cubic ReO3 (Pm-3m), started as R-3c / PBEsol / volume 13.1 Å³/atom; vs measured: volume = 13.02 Å³/atom (diffraction)
MgCdZnO3 (#1), P1 order with 69% unlike pairs / SevenNet-l3i5 (machine-learned potential) / transverse speed of sound in a polycrystal 2.546 km/s / elastic Debye temperature 356.3 K